When a 2D slab of Cu2WS2Se2 in Fmm2, No. 42 (1 monolayer) is calculated with rSCAN (remark: doubtful), the CBM depth below vacuum is 4.01 eV. When neutral V_F (site 2 of 2) in ferruccite (sodium fluoborate) (36 atoms/cell) is calculated with PBEsol, the net magnetic moment of the simulation cell (spin only) is 1 μ_B and the highest spin moment of any atom is 0.132 μ_B. When a CdZn(11-20) slab in P-6m2, No. 187 (10.2 Å thick film) is calculated with PW91 (remark: doubtful: it includes the strain energy of another functional's geometry), the E_surf is 0.41 J/m^2. We ran HSE06 on the (11-20) surface of InGaSb2 in P3m1 (4.5 Å film) and found that its ionisation energy is 5.45 eV. When Cs2TeCl6 in Fm-3m is calculated with HSE06@PBE, the calculated bandgap energy is 3.16 eV. Measurements on it find an optical gap of 3.15 eV (powder, 300 K, UV-vis absorption). When the (110) surface of AgCd in Pm-3m (9.4 Å film) is calculated with PBEsol, the density of electronic states g(E) within roughly 0.2 eV on either side of the Fermi level is 0.319 states/eV per atom. We ran PET-OMAD-S (machine-learned potential) on TiPd3Si3Ge in Pm, No. 6 and found that its heat of formation is -0.53 eV atom⁻¹. When a gallium orthophosphate(100) slab in I-4, No. 82 (7.4 Å thick film) is calculated with WC, the ionisation energy is 8.53 eV. When the (11-20) surface of HfSiC2 in R3m (6.6 Å film) is calculated with HSE06@PBE, the ionisation energy is 4.21 eV. When Sn_W in VWN2 in Pmm2, No. 25 (with 25% tin) is calculated with PBEsol (remark: doubtful: the average over energy may be far from the value at the Fermi level itself, and can even change the other way), the density of electronic states g(E) within roughly 0.4 eV on either side of the Fermi level is 0.401 states/eV per atom. We ran LDA on a rhombohedral indium sesquioxide(0001) slab (9.7 Å thick film) and found that its calculated bandgap energy is 1.52 eV. In the lab, bulk In2O3 (corundum (α), R-3c) shows an optical gap of 3.7 eV. We ran PBEsol on Ti2AgCu in P4mm, No. 99 and found that its elastic tensor component C13 is 118.2 GPa, its elastic tensor component C33 is 181.9 GPa and its elastic tensor component C44 is 92.55 GPa. When BaPbCaWO6 in I-4, No. 82 is calculated with PBE, the harmonic mean of the directional hole effective masses is 1.555 m0. When neutral V_Al (next to 3 As and 1 P) in Al2PAs in Pmn21, No. 31 (32 atoms/cell) is calculated with PBEsol+D3(BJ) (remark: doubtful: the moment doesn't fit the electron count, so bands are partly filled on this k-mesh), the net magnetic moment of the simulation cell (spin only) is 1.667 μ_B and the highest spin moment of any atom is 0.120 μ_B. We ran vdW-DF-C09 on a 2D slab of 2H-tantalum(IV) sulfide in P63/mmc, No. 194 (4 layers thick) and found that its density of electronic states g(E) within roughly 0.2 eV on either side of the Fermi level is 0.745 states/eV per atom. We ran PBEsol on Ru substituting for In in In2AlP3 in I-4m2 (1 in 10) and found that its cell length a is 4.002 Å, its unit-cell parameter c is 17.28 Å, its mean dopant-site bond length (CN = 4) is 2.264 Å and its relative variation of the volume per atom is -2.246 %. When Au2InGa2 in P63/mmc, No. 194 is calculated with PBEsol, the heat of formation is -0.26 eV atom⁻¹. When neutral v_V in TiVSi4 in P2/c, No. 13 (24 atoms/cell) is calculated with r2SCAN, the density of electronic states g(E) within roughly 0.4 eV on either side of the Fermi level is 0.347 states/eV per atom. When a hexagonal vanadium disilicide(0001) slab (10.5 Å thick film) is calculated with BLYP, the work function is 3.56 eV. In the lab, VSi2 (P6222) shows a work function of 3.2 eV (298 K). We ran LDA on a carbon(111) slab in Fd-3m, No. 227 (14.4 Å slab, dangling bonds saturated with H) and found that its ionisation energy is 3.75 eV. When InAl2Sb3 in P3m1, No. 156 is calculated with AM05, the calculated largest gap near EF is 0.613 eV and the calculated HOMO-LUMO gap is 0.613 eV. We ran r2SCAN+SOC on a neutral Pt vacancy in HfPtSi in Pnma (24-atom cell, from the pure elements) (remark: doubtful: it includes the strain energy of another functional's geometry) and found that its E_form is 2.91 eV. When a neutral C-on-N antisite in TaTiCN in P4/mmm (32-atom cell) is calculated with AM05, the density of electronic states g(E) within roughly 0.4 eV on either side of the Fermi level is 0.336 states/eV per atom. When an alpha-chromium metal(001) slab (8.5 Å thick film) is calculated with rev-vdW-DF2 (remark: doubtful), the E_surf is 3.94 J/m^2. Measurements on Cr (bcc, Im-3m) find a mean surface energy of 2.2 J/m².